Computed values

Crystal	Space group	System	Theory	Remark	Calculated bandgap [eV]	experimental value
ZnWN2	P63mc	at 5 GPa	LAK	doubtful: the gap is so narrow that the bands may be crossed or inverted	0.1	-
CoFe3Hf4	Pmmm	-	mBEEF	-	0.0	-
CuCNS	P63mc	+1.12% shear strain between [0001] and [11-20]	DD-r2SCANH	-	4.1	unstrained CuCNS (P63mc): band gap 3.6 eV
ordered Mg0.4Zn0.6O	Imm2	ε_biax = -4.5% in the (001) plane	GGA-PBEsol	-	1.5	Mg0.4Zn0.6O (alloy, wurtzite, P63mc): optical gap 4.35 eV (film, 298 K, direct-gap plot, excitonic edge, barrier layer, optical transmittance)
AgSbSr	P-6m2	lattice parameters set to BaAgSb values	r2SCAN meta-GGA	doubtful: the gap is so narrow that the bands may be crossed or inverted	0.1	-
hexagonal Laves phase Co3GeMn2	P6_3/mmc	(11-20) in-plane biaxial strain of -1.5%, no out-of-plane cell relaxation	HSE06 hybrid DFT	-	0.0	-
CsPbInCl6	P312	+1.5% biaxial strain in the (0001) plane, other dimensions held	GGA-PBEsol	-	3.4	-
Ti6Fe5Al	Immm	-	rSCAN	-	0.0	-
OTi6	P-31m	-1% [0001] uniaxial strain	HSE06 hybrid DFT	-	0.0	-
Cd3F6S2Si	P-3m1	-	HSE06+D3	-	4.1	-
Pb2Se3Sn2Te	Amm2	-	HSE06 hybrid DFT	-	0.5	-
ordered AlAs0.25Sb0.75	Amm2	-	PBE0	-	1.8	-
CdMg4S3Te2	Imm2	-	r2SCAN meta-GGA	-	1.9	-
S5SnTeV2	P3m1	-	rMS-RPBEl	-	0.0	-
Br4NaOOs	C2/m	-	r2SCAN+D3(BJ)	-	0.0	-
C5FeO5	C2/c	under 8 GPa pressure	mBJ	-	3.9	-